Crystal & Symmetry & Case & Functional & Remark & Result & observed \\
\hline
Ti2TaNbO8 & Pnc2 & - & MACE-MPA-0 (machine-learned potential) & - & shear modulus (Hill average) 74.38 GPa; Young's modulus (Hill average) 199.2 GPa; Poisson's ratio (Hill average) 0.339; longitudinal speed of sound in a polycrystal 7.102 km/s; transverse speed of sound in a polycrystal 3.501 km/s; elastic Debye temperature 520.8 K & - \\
AgGaMn₆N₂ & Fm-3m & - & PET-OMat-S (machine-learned potential) & - & shear modulus (Hill average) 28.50 GPa; Young's modulus (Hill average) 75.90 GPa; elastic constant C11 107.8 GPa; elastic constant C12 58.92 GPa; elastic constant C44 31.57 GPa & - \\
Br₃I₃Sc₂ & R3 & - & SevenNet-0+D3(BJ) (machine-learned potential) & - & shear modulus (Hill average) 6.43 GPa; Young's modulus (Hill average) 16.21 GPa; elastic constant C11 30.92 GPa; elastic constant C12 8.99 GPa; elastic constant C13 3.34 GPa; elastic constant C33 15.89 GPa & - \\
C₁₁Si & Cm & - & PET-OMat-S (machine-learned potential) & - & shear modulus (Hill average) 354.2 GPa; Young's modulus (Hill average) 796.0 GPa & - \\
N₃Sc₂Y & P-3m1 & - & PET-MAD-S 1.6 (machine-learned potential) & - & shear modulus (Hill average) 144.2 GPa; Young's modulus (Hill average) 338.0 GPa; elastic constant C11 356.5 GPa; elastic constant C12 79.04 GPa; elastic constant C13 72.69 GPa; elastic constant C33 382.0 GPa & - \\
CdPbTi₂ & Pmmm & - & PET-OMAD-S (machine-learned potential) & - & shear modulus (Hill average) 39.99 GPa; Young's modulus (Hill average) 105.2 GPa; Poisson's ratio (Hill average) 0.316; longitudinal speed of sound in a polycrystal 4.038 km/s; transverse speed of sound in a polycrystal 2.097 km/s; elastic Debye temperature 262.0 K & - \\
Al₃As₇GaIn₃ & R3m & - & MACE-MPA-0 (machine-learned potential) & - & shear modulus (Hill average) 25.16 GPa; Young's modulus (Hill average) 66.37 GPa; elastic constant C11 103.5 GPa; elastic constant C12 43.66 GPa; elastic constant C13 35.34 GPa; elastic constant C33 113.9 GPa & - \\
NbTi3Ge4Si4 & C2 & - & PET-OMat-S (machine-learned potential) & - & shear modulus (Hill average) 95.21 GPa; Young's modulus (Hill average) 230.5 GPa; Poisson's ratio (Hill average) 0.211; longitudinal speed of sound in a polycrystal 6.697 km/s; transverse speed of sound in a polycrystal 4.055 km/s; elastic Debye temperature 537.7 K & - \\
YLuTaNbO8 & P2 & - & MACE-MPA-0 (machine-learned potential) & - & shear modulus (Hill average) 57.64 GPa; Young's modulus (Hill average) 150.0 GPa; Poisson's ratio (Hill average) 0.301; longitudinal speed of sound in a polycrystal 5.226 km/s; transverse speed of sound in a polycrystal 2.787 km/s; elastic Debye temperature 400.3 K & - \\
HfS₂ & P-3m1 & constrained to the HfSe₂ lattice & PBE+D3(BJ) & - & shear modulus (Hill average) 18.12 GPa; Young's modulus (Hill average) 40.72 GPa; elastic constant C11 114.7 GPa; elastic constant C12 13.84 GPa; elastic constant C13 -2.30 GPa & - \\
zinc-blende GaP & F-43m & - & r²SCAN & - & shear modulus (Hill average) 57.42 GPa; Young's modulus (Hill average) 141.9 GPa; elastic constant C11 141.0 GPa; elastic constant C12 63.77 GPa; elastic constant C44 74.93 GPa & shear modulus = 55.3 GPa (isotropic average of measured elastic constants), Young's modulus = 142 GPa, C11 = 141.2 GPa (zincblende, single crystal, 300 K, n-type, 1-8e16 cm-3), C12 = 62 GPa (zincblende, 300 K), C44 = 70.33 GPa (single crystal, 300 K) \\
MgO₂Zn & P3m1 & - & PET-MAD-S 1.6 (machine-learned potential) & - & shear modulus (Hill average) 45.06 GPa; Young's modulus (Hill average) 121.3 GPa; energy relative to the Pmn21 structure -28.08 meV/atom & - \\
Te₈WZr & P422 & - & PET-MAD-S 1.6 (machine-learned potential) & - & shear modulus (Hill average) 18.72 GPa; Young's modulus (Hill average) 46.16 GPa; elastic constant C11 78.26 GPa; elastic constant C12 14.49 GPa; elastic constant C13 -2.17 GPa; elastic constant C33 82.91 GPa & - \\
CdSe & P3₂21 & constrained to the HgSe lattice & PET-OMAD-S+D3(BJ) (machine-learned potential) & - & shear modulus (Hill average) 17.10 GPa; Young's modulus (Hill average) 44.00 GPa; elastic constant C11 49.07 GPa; elastic constant C12 12.53 GPa; elastic constant C13 32.13 GPa; elastic constant C33 89.95 GPa & unstrained CdSe (P63mc): shear modulus = 15 GPa (polycrystal, 298 K), Young's modulus = 42.17 GPa (polycrystal, 295 K, from pulse-echo speeds of sound) \\
Na₂OsSe₄ & P-62m & - & SevenNet-l3i5 (machine-learned potential) & - & shear modulus (Hill average) 9.06 GPa; Young's modulus (Hill average) 24.59 GPa; elastic constant C11 43.54 GPa; elastic constant C12 28.47 GPa; elastic constant C13 21.33 GPa; elastic constant C33 33.40 GPa & - \\
AlCo₂Fe & Cmcm & - & EAM (force field) & - & shear modulus (Hill average) 57.59 GPa; Young's modulus (Hill average) 152.2 GPa; highest zone-centre vibration of the computed cell 364.1 cm⁻¹; energy relative to the Cmmm order with 50% unlike pairs 1.368 meV/atom & - \\
Au5Cu3Sn8 & P-3m1 & - & PET-OMat-S (machine-learned potential) & - & shear modulus (Hill average) 24.49 GPa; Young's modulus (Hill average) 65.99 GPa; elastic constant C11 94.34 GPa; elastic constant C12 58.42 GPa; elastic constant C13 54.49 GPa; elastic constant C33 131.5 GPa & - \\
I₂KTl & P4/mmm & - & GGA-PBE & - & shear modulus (Hill average) 6.01 GPa; Young's modulus (Hill average) 15.81 GPa; elastic constant C11 31.30 GPa; elastic constant C12 6.05 GPa; elastic constant C13 5.87 GPa & - \\
Al₃As₂Sb & P3m1 & constrained to the Ga₃As₂Sb lattice & MACE-MPA-0 (machine-learned potential) & - & shear modulus (Hill average) 28.45 GPa; Young's modulus (Hill average) 73.61 GPa; elastic constant C11 101.8 GPa; elastic constant C12 38.19 GPa; elastic constant C13 35.23 GPa; elastic constant C33 114.6 GPa & - \\
HfN₂Zr & P4/mmm & - & MACE-MPA-0 (machine-learned potential) & - & shear modulus (Hill average) 124.4 GPa; Young's modulus (Hill average) 322.9 GPa; elastic constant C11 418.9 GPa; elastic constant C12 224.9 GPa; elastic constant C13 151.0 GPa; elastic constant C33 507.8 GPa & - \\
TiMoCo4 & P-6m2 & - & SevenNet-l3i5 (machine-learned potential) & - & shear modulus (Hill average) 66.42 GPa; Young's modulus (Hill average) 180.1 GPa; elastic constant C11 336.1 GPa; elastic constant C12 151.1 GPa; elastic constant C13 149.7 GPa; elastic constant C33 300.4 GPa & - \\
Mg₂O₅Zn₃ & Imm2 & - & rigid-ion Morse (force field) & - & shear modulus (Hill average) 34.63 GPa; Young's modulus (Hill average) 95.90 GPa; Poisson's ratio (Hill average) 0.385; longitudinal speed of sound in a polycrystal 6.370 km/s; transverse speed of sound in a polycrystal 2.757 km/s; elastic Debye temperature 406.9 K & - \\
In2Al3SbAs4 & Cm & - & MACE-MPA-0 (machine-learned potential) & - & shear modulus (Hill average) 25.12 GPa; Young's modulus (Hill average) 65.96 GPa; Poisson's ratio (Hill average) 0.313; Vickers hardness (empirical estimate) 3.793 GPa; longitudinal speed of sound in a polycrystal 4.496 km/s; transverse speed of sound in a polycrystal 2.346 km/s & - \\
Mg4ZnO5 & R-3m & - & rigid-ion Morse (force field) & - & shear modulus (Hill average) 103.0 GPa; Young's modulus (Hill average) 257.8 GPa; elastic constant C11 312.4 GPa; elastic constant C12 104.8 GPa; elastic constant C13 100.0 GPa; elastic constant C33 317.4 GPa & - \\
O₃SiZn & Cm & - & MACE-MPA-0 (machine-learned potential) & doubtful: it relaxed to a cell whose proportions differ from the given one's by over 8% & shear modulus (Hill average) 29.12 GPa; Young's modulus (Hill average) 77.93 GPa; Poisson's ratio (Hill average) 0.338; longitudinal speed of sound in a polycrystal 5.305 km/s; transverse speed of sound in a polycrystal 2.624 km/s; elastic Debye temperature 393.1 K & - \\
Ni & - & - & PET-OMat-S (machine-learned potential) & - & shear modulus (Hill average) 93.10 GPa; Young's modulus (Hill average) 242.8 GPa; elastic constant C11 283.6 GPa; elastic constant C12 168.2 GPa; elastic constant C44 128.3 GPa & shear modulus = 80 GPa, Young's modulus = 210 GPa (298 K), C11 = 246.5 GPa (single crystal, 293 K, adiabatic), C12 = 155 GPa (single crystal, mean of published measurements), C44 = 124.7 GPa (fcc) \\
Co₃PtSi₄ & R3 & - & GFN1-xTB (tight binding) & - & shear modulus (Hill average) 50.53 GPa; Young's modulus (Hill average) 136.0 GPa; elastic constant C11 223.5 GPa; elastic constant C12 124.5 GPa; elastic constant C13 111.1 GPa; elastic constant C33 188.3 GPa & - \\
CoFe₄Mn₃ & C2/m & - & MEAM (force field) & - & shear modulus (Hill average) 69.29 GPa; Young's modulus (Hill average) 183.1 GPa & - \\
S₂Sn & I-42d & - & PBE+D3(BJ) & - & shear modulus (Hill average) 12.02 GPa; Young's modulus (Hill average) 29.98 GPa; energy relative to the Fd-3m structure 109.0 meV/atom; Poisson's ratio (Hill average) 0.247; longitudinal speed of sound in a polycrystal 3.059 km/s & - \\
Al₂C₄Mo₃Ti₃ & P3m1 & - & MACE-MPA-0 (machine-learned potential) & - & shear modulus (Hill average) 120.4 GPa; Young's modulus (Hill average) 301.3 GPa; elastic constant C11 385.2 GPa; elastic constant C12 128.0 GPa; elastic constant C13 126.9 GPa; elastic constant C33 295.6 GPa & - \\
NbSi₆TaTi & P2 & - & SevenNet-l3i5 (machine-learned potential) & - & shear modulus (Hill average) 70.91 GPa; Young's modulus (Hill average) 186.7 GPa; Poisson's ratio (Hill average) 0.317; longitudinal speed of sound in a polycrystal 6.526 km/s; transverse speed of sound in a polycrystal 3.380 km/s; elastic Debye temperature 461.2 K & - \\
BrPRb₄ & P-6m2 & - & PET-MAD-S 1.6 (machine-learned potential) & - & shear modulus (Hill average) 5.04 GPa; Young's modulus (Hill average) 13.31 GPa; elastic constant C11 24.95 GPa; elastic constant C12 20.35 GPa; elastic constant C13 3.87 GPa; elastic constant C33 16.22 GPa & - \\